Calculated properties

SnBiSbTe4, sheet / PBEsol / theoretical bandgap energy: 0.62 eV
molybdomenite (PbSeO3), +1% strain along [100], no Poisson relaxation / PBE0@PBE / theoretical bandgap energy: 4.68 eV; vs measured: unstrained PbSeO3 (P21/m): band gap = 3.17 eV
Nb2PbLi2O7 (space group I4/mmm, No. 139) / HSE06@PBE / theoretical bandgap energy: 3.28 eV
double perovskite La2CrFeO6 (space group R-3) / HSE06 / theoretical bandgap energy: 2.64 eV
SnHgPb3S5 (space group I4mm, No. 107), at p = 4 GPa / TPSS / theoretical bandgap energy: 0.00 eV
Sn4SiGe5 (space group Imm2, No. 44), (001)-plane biaxial strain: +3%, cell clamped out of plane / rev-vdW-DF2 / theoretical bandgap energy: 0.00 eV
Cd2SSe (space group R3m, No. 160) / WC / theoretical bandgap energy: 0.56 eV
KO3Cl (space group Pnma, No. 62), shear strain of +4.5% between the [001] and [100] directions / HSE06@PBE (remark: doubtful: the step to a band edge, which was taken from another method's bands, may not hold here) / theoretical bandgap energy: 7.39 eV; vs measured: unstrained KO3Cl (P21/m): band gap = 8.0 eV (reflection and photoemission yield spectra)
GeSi4C5 (space group R3m, No. 160), at the lattice parameters of SnSi4C5 / PBE / theoretical bandgap energy: 1.97 eV
AgAl (space group P3m1), on the lattice of CoAl / r2SCAN / theoretical bandgap energy: 0.00 eV
Ba2OTe (space group R-3m, No. 166), (11-20) plane strained biaxially by +1.5% / PBEsol / theoretical bandgap energy: 0.74 eV; vs measured: unstrained Ba2OTe (P4/nmm): optical gap = 3.0 eV (approximate value)
TiSnSi2O8 (space group Immm) / HSEsol / theoretical bandgap energy: 3.45 eV
HfPtZr2Te8, sheet / AM05 / theoretical bandgap energy: 0.00 eV
B4N3P (space group Amm2, No. 38) / r²SCAN+rVV10 / theoretical bandgap energy: 1.15 eV
MnCr2O4 (space group F-43m) / HSE06 / theoretical bandgap energy: 3.72 eV; vs measured: MnCr2O4 (Fd-3m): band gap = 2.5 eV (single crystal, 10 K, optical conductivity onset from reflectivity)
Ti6Nb2Si7Ge (space group Pmmm, No. 47), shear strain of +2.25% between the [100] and [010] directions / LDA / theoretical bandgap energy: 0.00 eV
ZrHfO4 (space group P2_1, No. 4), (001) plane strained biaxially by -2.4% / PBE0@PBE / theoretical bandgap energy: 6.50 eV
HfSeTe, two-dimensional structure / HSE06 / theoretical bandgap energy: 0.16 eV
Zn2SSe (space group P-4m2, No. 115), +2.4% [001] uniaxial strain / LDA (VWN) / theoretical bandgap energy: 1.16 eV
NiCoRu (space group P2_1/m, No. 11), (100) plane strained biaxially by +1.5% / SCAN / theoretical bandgap energy: 0.00 eV
InGaSe2, sheet, +3.2% uniaxial strain along a shortest lattice vector / HSE03 / theoretical bandgap energy: 1.80 eV
NbTaLi2O6 (space group R-3, No. 148), +1.5% [0001] uniaxial strain / PBEsol / theoretical bandgap energy: 2.71 eV
Ni3B (space group Pnma, No. 62), at p = 12 GPa / PBEsol / theoretical bandgap energy: 0.00 eV; vs measured: Ni3B (Pnma) at ambient pressure: band gap = 0 eV (a metal, no gap)
BN (space group Fmm2, No. 42) / GW (G₀W₀@PBE) / theoretical bandgap energy: 5.00 eV; vs measured: BN (hexagonal, P63/mmc): band gap = 6.4 eV (approximate)
AlSe (space group C2/m, No. 12) / GW (G₀W₀@LDA) / theoretical bandgap energy: 2.18 eV
MoSSe (space group P6_3mc, No. 186) / PBE0 / theoretical bandgap energy: 1.89 eV; vs measured: MoSSe (P3m1): optical gap = 1.78 eV (film, 1 layer, 0 K, photoluminescence of the neutral exciton)
wurtzite MgO, shear strain of +3% between the [11-20] and [1-100] directions / HSE06@PBE / theoretical bandgap energy: 5.07 eV; vs measured: unstrained MgO (Fm-3m): band gap = 7.8 eV
Ga2PAs (space group Pm) / HSE06@PBE / theoretical bandgap energy: 1.92 eV; vs measured: Ga2PAs (alloy, F-43m): band gap = 2.0 eV (300 K)
TiZr2O6 (space group C222) / HSE06 / theoretical bandgap energy: 5.88 eV
Al2TeSe (space group R3m, No. 160) / PBEsol0 / theoretical bandgap energy: 2.10 eV
InSb, (111) plane strained biaxially by -1% / PBE+D4 / theoretical bandgap energy: 0.00 eV; vs measured: unstrained InSb (zincblende, F-43m): band gap = 0.18 eV (298 K)
NbTiO4 (space group Pmma, No. 51), -2.25% strain along [010], no Poisson relaxation / SCAN / theoretical bandgap energy: 0.00 eV